First-principles data

Compound  Space group  System  Method  Remark  Result  experimental value
cubic CuAu  Pm-3m  +2.4% biaxial strain in the (001) plane  CHGNet 0.3.0 (machine-learned potential)  -  strain energy per atom -0.182 meV/atom; mean in-plane normal stress in the tension-positive convention 0.036 GPa  -
trigonal Al5InSbAs5  P3m1  -  r2SCAN  -  cell volume per atom 24.8 Å³ per atom  -
trigonal Sc4AgLi3Se8  P-3m1  on the lattice of Li3AgLu4Se8  LDA  -  computed minimum direct energy gap 0.801 eV  -
α-Li3Sb  -  +2.4% biaxial strain in the (0001) plane  PBEsol  -  frequency of the lowest Γ-point optical mode (negative values denote imaginary frequencies) 49.83 1/cm; average ε_∞ 8.372; static refractive index n(0) averaged over directions 2.893  -
monoclinic Co2Ti2SiGe  Pm  Pm order with 42% unlike pairs  HSE06  doubtful: it includes the strain energy of another functional's geometry  formation energy -0.56 eV per atom  -
BeO  P42/mnm  -3% uniaxial strain along [100]  PBEsol  doubtful: two programs disagree under PBEsol  harmonic average of the effective mass of holes over crystal directions 1.469 m_0  -
orthorhombic Al2NiNd  Cmcm  -1% uniaxial strain along [001]  PBEsol  doubtful: the run may have ended in a false, metastable or unconverged electronic or spin state  magnetization M 0.91 μB/atom  -
rhombohedral Cu3Rh2Mo3  R32  -  r²SCAN+rVV10  -  formation energy 0.17 eV per atom  -
rhombohedral Ga4AlNSb4  R3m  -  r2SCAN  -  formation energy -0.04 eV per atom  -
C18H8N4O2  C2/m  -  r²SCAN+D3(BJ)  -  cell volume per atom 9.6 Å³ per atom  volume = 10.04 Å³/atom (296 K, diffraction)
tetragonal PdFe2Ti3  P4/mmm  +1% biaxial strain in the (001) plane  MACE-MPA-0 (machine-learned potential)  -  cell volume per atom 13.9 Å³ per atom  -
monoclinic C4H9Cl2F3O3PTeSb  P21/c  -  SevenNet-l3i5+D3(BJ) (machine-learned potential)  -  modulus of rigidity (Hill average) 5.60 GPa; VRH-averaged elastic modulus E 14.41 GPa; Poisson's ratio (Voigt–Reuss–Hill average) 0.286  -
tetragonal Sr3Ge2O7  I4/mmm  +3% uniaxial strain along [110], other dimensions held  r2SCAN  -  average nearest-neighbor distance ⟨d_NN⟩ 2.083 Å; minimum first-shell coordination distance d_min of O 1.885 Å; longest O bond length in the first coordination shell 1.943 Å  -
Sn4PbSe5  I4/m  +1.2% uniaxial strain along [100]  r2SCAN  -  cell volume per atom 28.0 Å³ per atom  -
Mg2RhCuO6  R3  +2% uniaxial strain along [11-20]  r2SCAN  -  strain energy per atom 2.359 meV/atom; uniaxial stress (+ tensile, − compressive) 3.919 GPa  -
tetragonal AlCo4Pt4  I4/mmm  -  HSE06  doubtful: it includes the strain energy of another functional's geometry  formation energy -0.46 eV per atom  -